Simulation summary

tetragonal YScGaN3 [No. 107] | PBE | volume: 12.4 Å³/atom
trigonal ordered InAs0.5P0.5 [No. 156], +2% biaxial strain parallel to (0001) | rSCAN | volume: 27.7 Å³/atom
tetragonal La2PbSnO6 [No. 87] | MACE-MPA-0 (machine-learned potential) | formation energy: -2.36 eV/atom
Al7N4P3 [R3m], on the lattice of Ga7N4P3 | PBEsol | mean distance to the nearest neighbour: 2.041 Å | mean distance from the Al site to its first shell of neighbours: 2.112 Å
NbMoCSi [R3m], -2.4% biaxial strain in the (11-20) plane | r²SCAN | volume: 13.4 Å³/atom
orthorhombic GaSc5N6 [No. 38], -1.5% biaxial strain parallel to (001) | PET-OMAD-S (machine-learned potential) | volume: 12.6 Å³/atom
rhombohedral HgPtF6 [No. 166] | PBEsol (remark: doubtful) | volume: 15.3 Å³/atom
trigonal WSnMo2Te8 [No. 156] | rev-vdW-DF2 | density: 7.909 g/cm³ | mean distance to the nearest neighbour: 2.837 Å | lattice constant a: 3.554 Å | lattice constant c: 29.09 Å
shandite-type Co3In2S2 | PBEsol | density of states within about 0.2 eV of the Fermi level: 0.718 states/eV per atom
monoclinic aluminum orthotantalate (AlTaO4) [No. 13] | PBE (remark: doubtful: it includes the strain energy of another functional's geometry) | formation energy: -2.97 eV/atom
Y3TlZnP4 [P-43m] | PET-OMAD-S (machine-learned potential) | formation energy: -0.76 eV/atom
trigonal Zr3Si5C8 [No. 156], uniaxially strained by +1% along [0001] | PBE (remark: without LO-TO splitting) | highest zone-center phonon frequency: 843 cm-1
monoclinic Mn3SiO5 [No. 12] | r²SCAN | largest spin moment on one atom: 4.560 μB
Li2P3 [C2/m], at 6 GPa | PBE+D3(BJ) | longest distance from Li to its first shell of neighbours: 2.461 Å | change in volume: -10.36 %
rhombohedral strontium titanium oxide (SrTiO3) [No. 160] | PBE0 | computed band gap: 4.11 eV; vs expt.: SrTiO3 (perovskite, Pm-3m): band gap 3.25 eV (ellipsometry)
orthorhombic ordered Ge0.375Si0.625 [No. 35], uniaxially strained by -1.6% along [010] | GW (G0W0@PBEsol) | computed smallest direct gap: 0.611 eV
cubic RhSn [No. 198], uniaxially strained by -1% along [110] | r²SCAN (remark: doubtful) | density of states within about 0.2 eV of the Fermi level: 0.228 states/eV per atom
orthorhombic RuCo3Si8 [No. 65] | GFN1-xTB (tight binding) | volume: 14.4 Å³/atom
hexagonal CeNi5 [No. 191], at 12 GPa, initial structure Cccm | PBEsol | density of states within about 0.4 eV of the Fermi level: 1.180 states/eV per atom | spin polarisation near the Fermi level: -12.49 % | largest spin moment on one atom: 0.181 μB | enthalpy relative to the P6/mmm structure: -0.010 meV/atom
orthorhombic Li2La2GaSi2 [No. 36] | PET-OMat-S (machine-learned potential) (remark: without LO-TO splitting) | highest zone-center phonon frequency: 423 cm-1
β-trisilicon tetranitride [No. 176], -0.75% biaxial strain parallel to (0001) | GFN1-xTB (tight binding) | energy relative to the unstrained cell: 1.635 meV/atom | mean in-plane stress, positive in tension: -3.111 GPa
cubic Ca3NSb [No. 221] | PBEsol | elastic constant C44: 52.19 GPa | Poisson's ratio (Hill average): 0.168 | longitudinal speed of sound in a polycrystal: 5.905 km/s | transverse speed of sound in a polycrystal: 3.730 km/s | elastic Debye temperature: 434.3 K
monoclinic Ag2AsO3F [No. 15] | SevenNet-0 (machine-learned potential) | formation energy: -0.91 eV/atom
hexagonal HfMoN2 [No. 187] | LDA | volume: 10.5 Å³/atom
tetragonal ordered Hf0.5Ti0.5N [No. 123] | PBEsol | bulk modulus: 285 GPa
orthorhombic CoNi3 [No. 65], -2% biaxial strain parallel to (001) | r²SCAN | net magnetic moment: 0.99 μB/atom; vs expt.: unstrained CoNi3 (Fm-3m): saturation moment per atom 0.9 μB (extrapolated to 0 K and infinite field, magnetic induction)
L12 MnPt3 | r²SCAN+rVV10 | net magnetic moment: 1.16 μB/atom; vs expt.: saturation moment per atom 1.01 μB
Pb2CGe [Pmn21] | PBEsol | density of states within about 0.2 eV of the Fermi level: 0.152 states/eV per atom
rock-salt gallium mononitride | LAK | energy relative to the wurtzite structure: 527.8 meV/atom
Ga3P2Sb [P3m1] | PBEsol | elastic Debye temperature: 342.0 K
orthorhombic ordered InAs0.5Sb0.5 [No. 21], uniaxially strained by -1.5% along [100], zero transverse strain | PET-OMat-S (machine-learned potential) | energy relative to the unstrained cell: 2.721 meV/atom | uniaxial stress, positive in tension: -2.245 GPa
rhombohedral MgCdGe2O6 [No. 146] | PBEsol | hole mass (harmonic mean over directions): 2.317 m_e